Q: What does MS-B86bl give for Cs4SSe (space group P4/mmm, No. 123)?
A: The volume is 51 Å³/atom.

Q: What does HSE give for MoW4C4 (space group I4/m, No. 87)?
A: The volume is 11 Å³/atom.

Q: What does SevenNet-0 (machine-learned potential) give for GaSrB2S3O3 (space group P1, No. 1) (remark: doubtful: it relaxed to a cell whose proportions differ from the given one's by over 8%)?
A: The volume is 16 Å³/atom.

Q: What does PET-MAD-S 1.6 (machine-learned potential) give for Al2InP2As (space group P3m1, No. 156) (+1.5% biaxial strain in the (10-10) plane)?
A: The volume is 23 Å³/atom.

Task: estimate the PET-OMat-S (machine-learned potential) result for Zn2ZrHf3N2 (space group Cm, No. 8).
Answer: volume 16 Å³/atom

When WC (P-6m2) is measured, the volume is 10.38 Å³/atom (300 K, diffraction).
Q: What does PET-MAD-S 1.6 (machine-learned potential) give for delta-WC?
A: The volume is 11 Å³/atom.

Q: What does optPBE-vdW give for AuYP (space group P-6m2, No. 187)?
A: The volume is 20 Å³/atom.

Task: estimate the r²SCAN result for In6Sr4O12Te (space group I-43m, No. 217).
Answer: volume 23 Å³/atom

Q: What does GGA-PBEsol give for AlGaN2 (space group P4/mmm, No. 123) (-1.5% uniaxial strain along [100])?
A: The volume is 9 Å³/atom.

Experiment gives SrO2 (I4/mmm) a volume of 13.76 Å³/atom (diffraction).
Task: estimate the DFT-LDA result for SrO2 (space group Cmcm, No. 63).
Answer: volume 16 Å³/atom

Task: estimate the SevenNet-l3i5 (machine-learned potential) result for HfMgN2 (space group R-3m, No. 166) (at 10 GPa).
Answer: volume 11 Å³/atom

Q: What does DFT-LDA give for Cd2LaMg (space group Fm-3m, No. 225)?
A: The volume is 24 Å³/atom.